DFT results

compound  symmetry  case  functional  volume [Å³ per atom]  experiment
A15 SiV$_3$  -  uniaxially strained by -1.5% along [111]  PET-OMAD-S (machine-learned potential)  12.4  unstrained SiV3 (Pm-3n): volume 13.24 Å³/atom (diffraction)
IrSi  P2$_1$/c  -  DFT-r2SCAN  13.8  IrSi (Pnma): volume 13.99 Å³/atom (diffraction)